isotropic Eliashberg theory in PBEsol predicts that KCd2 (Imma, No. 74) has a superconducting transition temperature from isotropic Eliashberg theory of 0.3 K.
self-consistent phonons (a learned potential corrected by r2SCAN, on DFT's structure as the potential relaxed it when warm) predicts that LuOs3B2 (P6/mmm) (temperature: 300) has a minimum static SCPH frequency in the supercell at room temperature with a machine-learned potential corrected to r2SCAN of 18 cm-1, a static ω of the softest cell-doubling phonon (T = 300 K, SCPH, r²SCAN-corrected ML potential) of 18 cm-1, a static frequency of the lowest Γ-point optical phonon at room temperature from SCPH with an r2SCAN-corrected potential of 21 cm-1, an anharmonicity measure σ including zero-point motion at room temperature from SCPH with an r2SCAN-corrected potential of 0.24, an equilibrium volume at room temperature (SCPH, r2SCAN-corrected MLIP) of 13.22 Å³ per atom and a vibrational free energy at room temperature from SCPH with an r2SCAN-corrected potential of -2.8 meV atom⁻¹. Experimentally, it has a volume of 13.16 Å³/atom (diffraction).